Simulation summary

## Ir3Pb (Pm-3m)
rev-vdW-DF2 results
remark: doubtful
average electron speed at the Fermi level: 2.119 10⁵ m/s

## rhombohedral indium monoselenide, at 4.5 GPa
PET-OMAD-S+D3(BJ) (machine-learned potential) results
remark: without LO-TO splitting
top zone-centre optical mode: 248 cm^-1
experiment: InSe (gamma (layered), R3m) at ambient pressure: highest zone-centre phonon 227 cm⁻¹ (Raman)

## Al2PAs (R3m), -3% biaxial strain in the (0001) plane
SevenNet-l3i5 (machine-learned potential) results
E_strain: 21.44 meV atom⁻¹
mean in-plane stress σ_∥ (positive = tensile): -5.428 GPa

## ilmenite nickel titanate
PBE results
remark: doubtful
electron effective mass: 2.52 m₀

## Na2Ti2Sb2O (I4/mmm), +1.2% biaxial strain in the (110) plane
PBE results
net magnetic moment μ: 0.06 Bohr magnetons per atom

## TaHf3Si3Ge (Pm), on the lattice of TaTi3Si3Ge
rSCAN results
density of states within about 0.2 eV of the Fermi energy: 0.417 states/eV per atom

## Li4MoFe3P4 (Amm2), -3% biaxial strain in the (100) plane, other dimensions held
PBE results
calculated VBM–CBM gap: 0.00 eV

## AgScO2 (I41/amd)
LDA results
remark: doubtful: the gap is so narrow that the bands may be inverted
electron effective mass: 0.36 m₀

## NiPt (P4/mmm), on the lattice of NiFe
PBEsol results
compression modulus: 577 GPa

## NbMo3 (Cmmm)
SevenNet-l3i5 (machine-learned potential) results
Voigt–Reuss–Hill shear modulus: 38.37 GPa
Young's modulus (Voigt–Reuss–Hill average): 109.3 GPa
Poisson's ratio (Voigt–Reuss–Hill average): 0.425
longitudinal sound velocity v_l (polycrystalline): 5.520 km/s
transverse elastic wave velocity in the polycrystal: 1.995 km/s
Debye temperature Θ_D from the average sound velocity: 265.6 K

## B2 MgTl (Pm-3m)
r2SCAN results
enthalpy of formation: -0.03 eV atom⁻¹
experiment: formation enthalpy -12 kcal/mol (298 K)

## BiSbSeTe2, freestanding sheet
RPBE+D3 results
remark: doubtful
valence band maximum below the vacuum level: 5.16 eV

## Ge3C5 (Cm)
rev-vdW-DF2 results
enthalpy of formation: 0.96 eV atom⁻¹

## ScAl3O6 (P-3m1), at 4 GPa
TPSS results
harmonic mean of the directional hole effective masses: 0.809 m₀

## TaNbMo2Co12 (P-6m2), +0.5% biaxial strain in the (0001) plane
PBE results
calculated VBM–CBM gap: 0.00 eV

## chalcopyrite silver indium selenide (I-42d)
PBE results
average volume per atom: 28.8 Å³/atom
experiment: volume 27.27 Å³/atom (diffraction)

## BaNiS2 (P4/nmm), +2% uniaxial strain along [110], other dimensions held
PBEsol results
density of states within about 0.2 eV of the Fermi energy: 0.511 states/eV per atom
E_strain: 3.700 meV atom⁻¹
uniaxial normal stress (compression negative): 2.948 GPa

## rock-salt lead selenide, +0.8% biaxial strain in the (110) plane
GFN1-xTB (tight binding) results
average volume per atom: 26.2 Å³/atom
experiment: unstrained PbSe (Fm-3m): volume 28.45 Å³/atom (120 K, diffraction)

## In2AlAs3 (I-4m2)
PBEsol results
c33: 85.74 GPa
c44: 39.57 GPa
Poisson's ratio (Voigt–Reuss–Hill average): 0.287
estimated Vickers hardness (empirical correlation): 4.568 GPa
longitudinal sound velocity v_l (polycrystalline): 4.471 km/s
transverse elastic wave velocity in the polycrystal: 2.444 km/s

## CrFe2P12 (P21/c)
PBE results
net magnetic moment μ: 0.13 Bohr magnetons per atom

## RuIrSi4 (P4/mmm)
PBEsol results
lowest Γ-point phonon frequency excluding acoustic modes (imaginary reported as negative): 85.87 cm^-1

## PbZn3Se2Te2 (Pm)
PBEsol results
enthalpy of formation: -0.39 eV atom⁻¹

## HfTiS4 (P-3m1)
PBE+D3(BJ) results
enthalpy of formation: -1.54 eV atom⁻¹

## L10 NiFe (P4/mmm)
PBEsol results
net magnetic moment μ: 1.57 Bohr magnetons per atom
experiment: NiFe (alloy, Fm-3m): saturation moment per atom 1.64 μB (magnetic induction)